At the PET-OMAD-S (machine-learned potential) level, MgInGe (F-43m, No. 216) shows a volume per atom of 24 Å3/atom.
At the PBEsol level, Ge3SSe2 (Immm, No. 71) shows a volume per atom of 21 Å3/atom.
At the r²SCAN level, In6AlPAs6 (Cm) (+2% biaxial strain in the (010) plane) shows a volume per atom of 28 Å3/atom.
According to r²SCAN, YPb3 (Pm-3m) has a volume per atom of 29 Å3/atom. As measured, YPb3 (Pm-3m) has a volume of 27.89 Å³/atom (diffraction).
At the PBEsol level, CsAgF3 (I4/mcm) (-3.6% biaxial strain in the (100) plane) shows a volume per atom of 17 Å3/atom. In the lab, unstrained CsAgF3 (I4/mcm) shows a volume of 17.94 Å³/atom (diffraction).
According to GFN1-xTB (tight binding), WMoSe4 (P-6m2, No. 187) has a volume per atom of 19 Å3/atom.
According to r2SCAN+D3(BJ)-ATM, LiNbS3 (R3c) (-1.5% biaxial strain in the (0001) plane) has a volume per atom of 19 Å3/atom.
At the MEAM (force field) level, NiPd (P4/mmm, No. 123) (P4/mmm chemical order, 22% hetero-pairs) shows a volume per atom of 13 Å3/atom.